Simulation summary

Formula; Symmetry; System; Method; Remark; Result; expt.
triclinic As2 P1 Pb2 Sb1 Zn2; P1; -; r2SCAN; -; "mass density 6.421 g cm⁻³; mean NN distance 2.516 Å; unit cell dimension a 5.997 Å; b 6.016 Å; unit cell dimension c 12.15 Å; ⟨d⟩ from the Zn site to its 4 NNs 2.493 Å"; -
triclinic C26H8Br2F14N2O4; P-1; -; HSE06+D3; doubtful: two programs disagree under rVV10; CBM effective mass 3.62 m_e; -
orthorhombic Cr1 Si2; Fddd; +3.38% [010]/[100] shear strain; HSE06; -; "mean NN distance 2.437 Å; shortest Cr–neighbor distance in the first coordination shell 2.439 Å; longest Cr–X distance (X = first-shell neighbor) 2.547 Å"; -
orthorhombic Cl2 H5 N1; Imm2; -; LDA; -; CBM effective mass 0.46 m_e; -
tetragonal Cs1 Li1 Te2 Zn1; I-4m2; -; EV93; -; harmonic mean of the directional hole effective masses 0.534 m_e; -
Al4BPAs4; Imm2; -; PBE0; -; theoretical direct gap Eg,dir 2.118 eV; -
n-decane (C10H22); -; at 1 GPa; HSE06+D3; -; V/N 6.9 Å^3/atom; C10H22 (P-1) at ambient pressure: volume = 7.93 Å³/atom (150 K, diffraction)
α-cristobalite GeO2; -; -; DD-PBE0; -; theoretical Eg 7.50 eV; GeO2 (rutile, P42/mnm): band gap = 4.68 eV (10 K, optical absorption)
α-TiCu4; -; -; r2SCAN; -; "unit cell dimension a 5.805 Å; unit cell dimension c 3.668 Å; mass density 8.116 g cm⁻³; mean NN distance 2.574 Å; shortest Ti–neighbor distance in the first coordination shell 2.600 Å; longest Ti–X distance (X = first-shell neighbor) 2.600 Å"; a = 5.84, c = 3.62 Å (α, D1a, MoNi4 type)
rhombohedral As1 Br6 In1 Rb2; R-3; -; HSE06; -; "mass density 3.808 g cm⁻³; mean NN distance 2.888 Å; unit cell dimension a 8.134 Å; unit cell dimension c 19.18 Å; ⟨d⟩ from the As site to its 6 NNs 2.660 Å"; -
Y4Sc3; I4/mmm; -; BEEF-vdW; -; formation energy 0.06 eV per atom; -
tetragonal Cd1 Ni8; I4/mmm; -; MACE-MPA-0 (machine-learned potential); -; lowest Γ-point phonon frequency excluding acoustic modes (imaginary reported as negative) 118.8 1/cm; -
tetragonal Fe5 Ta4 Zr1; P4/mmm; at 6 GPa; r2SCAN; -; "unit cell dimension a 3.047 Å; unit cell dimension c 15.38 Å; mass density 12.72 g cm⁻³; mean NN distance 2.623 Å; ⟨d⟩ from the Ta site to its 8 NNs 2.623 Å"; -
orthorhombic Al4 Ga2 P3 Sb3; Pmm2; -; AM05; -; formation energy -0.23 eV per atom; -
orthorhombic Ag3 Nb5; Cmm2; -; r2SCAN+SOC; doubtful: it includes the strain energy of another functional's geometry; formation energy 0.11 eV per atom; -
rhombohedral Al3 As1 In2 P4; R3m; -; M08-HX; -; theoretical direct gap Eg,dir 4.232 eV; -